Simulation summary

The (11-20) surface of B4PAsSb2 (R3m) (7.0 Å film) was studied in DFT-HSE06, where its calculated smallest direct gap equals 1.384 eV.

Nb2NiS6 (C2/m) was studied in HISS (remark: doubtful), where its calculated smallest direct gap equals 0.867 eV.

a Ge3Sn(110) slab (Pmm2) (hydrogen-terminated film, 10.6 Å thick) was studied in DFT-r2SCAN, where its calculated smallest direct gap equals 1.171 eV.

Within r2SCAN+D3(BJ), a nanosheet of Hf2Se6Sn (P-31m) (3L) is found to have a calculated smallest direct gap of 0.802 eV.

W3Mo2S6Se4 (Cm) was studied in rev-vdW-DF2, where its calculated smallest direct gap equals 1.591 eV.

A nanosheet of AsS2 (C2) (3L) was studied in HISS, where its calculated smallest direct gap equals 3.614 eV and its hole mass (harmonic mean over directions) equals 0.581 m_e.

a matlockite-type BaFI(100) slab (P4/nmm) (9.2 Å thick layer) was studied in BLYP, where its calculated smallest direct gap equals 3.627 eV.

Within DFT-PBEsol, a Pb6S2SeTe3(010) slab (C2/m) (19.7 Å thick layer) is found to have a calculated smallest direct gap of 0.357 eV.

The (010) surface of MgBeSe2 (Cm) (3.8 Å film) was studied in HISS, where its calculated smallest direct gap equals 4.672 eV.

Experimentally, SSeW (alloy, P63/mmc) has an optical gap of 1.77 eV (1 layer, micro-photoluminescence peak). A nanosheet of SSeW (Pnma) (1 layer thick) was studied in DFT-r2SCAN, where its calculated smallest direct gap equals 1.827 eV.

A nanosheet of PtS6Sn2 (C2/m) (1 layer thick) was studied in HSE06+D3, where its calculated smallest direct gap equals 2.915 eV.

an As2Li4Sr(11-20) slab (R-3m) (6.6 Å thick layer) was studied in HISS, where its calculated smallest direct gap equals 1.404 eV.

Sc2BiSbO8 (Cmmm) was studied in DFT-HSE06, where its calculated smallest direct gap equals 2.342 eV.

Within HISS+SOC, HfSn2GeO8 (Cmmm) is found to have a calculated smallest direct gap of 4.824 eV and a hole mass (harmonic mean over directions) of 1.594 m_e.

Within DFT (LDA), a BeP2(001) slab (P41212) (8.5 Å thick layer) is found to have a calculated smallest direct gap of 1.427 eV.

a BrIKRb(110) slab (P4/mmm) (6.9 Å thick layer) was studied in HSE06+D3(BJ), where its calculated smallest direct gap equals 5.088 eV.